Computed values

Compound & Symmetry & System & Functional & Result & experiment \\
\hline
β-beryllium oxide & - & - & WC & calculated energy band gap 7.1 eV & BeO (wurtzite, P63mc): band gap = 10.6 eV \\
LaPbO2Cl & P21/m & (001) surface, 15.8 Å film & PBEsol+D3 & specific surface energy 0.6 J m⁻² & - \\
H2InPO5 & P-1 & (001) surface, 13.0 Å film & rMS-RPBEl & IP 7.1 eV & - \\
La3Ni2Si3 & Cmcm & (001) slab, 7.6 Å thick film & LDA & E_vac − EF 4.0 eV & - \\